First-principles data

| formula | space group | system | observed | theory | remark | result |
|---|---|---|---|---|---|---|
| 2H-ZnS | - | Zn-site Se, 1 in 18 | undoped ZnS (2H, P63mc): band gap 3.91 eV (2 K, gap at Gamma) | TM | - | computed largest gap near EF 1.508 eV; computed highest occupied to lowest unoccupied eigenvalue gap 1.508 eV |
| zircon-type VScO4 | - | O-site Se, 1 in 24 | undoped VScO4 (I41/amd): optical gap 3.49 eV (77 K, lowest band of the luminescence excitation spectrum) | DD-r2SCANH | - | computed largest gap near EF 3.587 eV; computed highest occupied to lowest unoccupied eigenvalue gap 3.587 eV |
| RbSn2Br5 (rubidium tin bromide) | Fmmm | Rb-site K, 1 in 4 | undoped RbSn2Br5 (I4/mcm): optical gap 3.08 eV (powder, 295 K, diffuse reflectance) | DD-RSH-CAM | - | computed largest gap near EF 3.834 eV; computed highest occupied to lowest unoccupied eigenvalue gap 3.834 eV |
| LiBa2ReN4 (lithium barium rhenium nitride) | P21/m | Re-site W, 1 in 4 | - | mTASK | - | computed largest gap near EF 2.057 eV; computed highest occupied to lowest unoccupied eigenvalue gap 0.944 eV |
| HgTl2SnI4 (mercury thallium tin iodide) | C2/m | neutral interstitial He, 24-atom cell | - | DD-r2SCANH | - | computed largest gap near EF 2.510 eV; computed highest occupied to lowest unoccupied eigenvalue gap 2.510 eV |
| wurtz-stannite Cu2MgSiS4 | - | - | band gap 3.2 eV (orthorhombic) | DD-r2SCANH | - | computed largest gap near EF 3.440 eV; computed highest occupied to lowest unoccupied eigenvalue gap 3.440 eV |
| Y3Sc2In3N8 | C2/m | - | - | DD-PBE0 | - | computed largest gap near EF 2.137 eV; computed highest occupied to lowest unoccupied eigenvalue gap 2.137 eV |
| Hf2ZrGeO8 | I-42m | neutral Hf interstitial, 24-atom cell | - | PBEsol | - | computed largest gap near EF 1.141 eV; computed highest occupied to lowest unoccupied eigenvalue gap 0.704 eV |
| RbKAuSb (rubidium potassium gold antimonide) | P21/m | - | - | DSH | - | computed largest gap near EF 1.905 eV; computed highest occupied to lowest unoccupied eigenvalue gap 1.905 eV |
| MoCs2OCl5 | I4mm | O-site S, 1 in 4 | - | LDA | doubtful | computed largest gap near EF 0.893 eV |
| double perovskite La2MgGeO6 | - | Mg-site Te, 1 in 4 | - | HSE06 | - | computed largest gap near EF 2.875 eV; computed highest occupied to lowest unoccupied eigenvalue gap 2.875 eV |
| ZnLaPO | R-3m | - | ZnLaPO (phase not stated): optical gap 1.7 eV (direct allowed; weak absorption tail below 3 eV, assigned with bulk data and calculations, optical absorption) | HSE06 | - | computed largest gap near EF 2.091 eV; computed highest occupied to lowest unoccupied eigenvalue gap 2.091 eV |
| Al4GaB3P8 | Cm | P-site Si (site 6 of 6), 6.25% Si | - | PBEsol | - | computed largest gap near EF 0.445 eV; computed highest occupied to lowest unoccupied eigenvalue gap 0.000 eV |
| CdZn3O4 (cadmium zinc oxide) | P21 | O-site F (site 1 of 4), 1 in 16 | CdZn3O4 (alloy, P63mc): band gap 2.46 eV (film, near-band-edge luminescence) | r2SCAN | - | computed largest gap near EF 0.741 eV; computed highest occupied to lowest unoccupied eigenvalue gap 0.000 eV |
| Mg3ZnO4 | C2/m | Li substituting for Mg (site 3 of 3), 1 in 12 | - | r2SCAN+D3(BJ)-ATM | - | computed largest gap near EF 3.047 eV; computed highest occupied to lowest unoccupied eigenvalue gap 0.000 eV |
| HgZn3O4 | Pmn21 | - | - | M06-2X | doubtful | computed largest gap near EF 4.531 eV |
| Cd2Hg3ZnSe6 | P3m1 | S substituting for Se (next to 1 Cd and 3 Hg), 1 in 24 | - | HSE06 | - | computed largest gap near EF 0.589 eV; computed highest occupied to lowest unoccupied eigenvalue gap 0.589 eV |
| BaUSi2O8 | Cmcm | Ga substituting for Si, 1 in 4 | - | DSH | - | computed largest gap near EF 3.204 eV; computed highest occupied to lowest unoccupied eigenvalue gap 2.558 eV; total spin moment ms of the cell 1 μB; max. atomic spin moment ms 0.403 μB |
| CdSiP2 chalcopyrite | - | P-site N, 1 in 16 | undoped CdSiP2 (chalcopyrite, I-42d): band gap 2.2 eV (298 K) | HSE12 | - | computed largest gap near EF 2.050 eV; computed highest occupied to lowest unoccupied eigenvalue gap 2.050 eV |
| SrBi2O6 | P-31m | - | optical gap 1.93 eV (diffuse reflectance) | HSE06 | doubtful | computed largest gap near EF 2.725 eV |
| Cd8Se7Te | Pm | neutral Te on the Se site (site 2 of 5), 32-atom cell | - | HSE06 | - | computed largest gap near EF 1.508 eV; computed highest occupied to lowest unoccupied eigenvalue gap 1.508 eV |
| ScO2 | C2/m | P substituting for O (next to 4 Sc), 1 in 16 | - | TASK | doubtful | computed largest gap near EF 1.541 eV |
| Zn8SSe7 | P3m1 | - | - | HSE06 | - | computed largest gap near EF 2.488 eV; computed highest occupied to lowest unoccupied eigenvalue gap 2.488 eV |
| Cd5S2Se3 | Cm | neutral Se vacancy (site 1 of 3), 30-atom cell | - | HSE06 | - | computed largest gap near EF 1.703 eV; computed highest occupied to lowest unoccupied eigenvalue gap 1.703 eV |
| MgSiPAs | I212121 | As-site Se, 1 in 10 | - | r2SCAN | - | computed largest gap near EF 1.583 eV; computed highest occupied to lowest unoccupied eigenvalue gap 0.000 eV |
| α-MoNiO4 | C2/m | - | band gap 2.0 eV, ordered moment 1.62 μB (for Ni, 1.5 K, neutron powder diffraction) | DD-r2SCANH | - | computed largest gap near EF 3.970 eV; computed highest occupied to lowest unoccupied eigenvalue gap 3.970 eV; max. atomic spin moment ms 1.730 μB |
| tetradymite-type Sb2SeTe2 | R-3m | Sb-site Al, 7.14% Al | undoped Sb2SeTe2 (R-3m): band gap 0.34 eV (296 K, optical transmission) | HISS+SOC | - | computed largest gap near EF 0.558 eV; computed highest occupied to lowest unoccupied eigenvalue gap 0.558 eV |
| SnSb2Te4 | R-3m | Mn substituting for Sb, 1 in 8 | - | HISS | doubtful: the moment doesn't fit the electron count, so bands are partly filled on this k-mesh | computed largest gap near EF 0.769 eV; computed highest occupied to lowest unoccupied eigenvalue gap 0.000 eV; total spin moment ms of the cell 4.75 μB; max. atomic spin moment ms 4.692 μB |
| Al5InAs5Sb | Cm | neutral Al vacancy (site 4 of 5), 36-atom cell | - | HSE06 | - | computed largest gap near EF 1.155 eV; computed highest occupied to lowest unoccupied eigenvalue gap 0.000 eV |
| InCuHfSe3 (indium copper hafnium selenide) | Cmcm | In-site Cd, 1 in 6 | - | r2SCAN | - | computed largest gap near EF 0.281 eV; computed highest occupied to lowest unoccupied eigenvalue gap 0.000 eV |
| BaPdCl4 | Pbcn | Cu substituting for Pd, 1 in 4 | - | TASK | doubtful | computed largest gap near EF 3.974 eV |
| BiSrBaSbO6 | R3 | Bi-site Ti, 1 in 4 | - | r2SCAN+rVV10 | - | computed largest gap near EF 2.121 eV; computed highest occupied to lowest unoccupied eigenvalue gap 0.000 eV |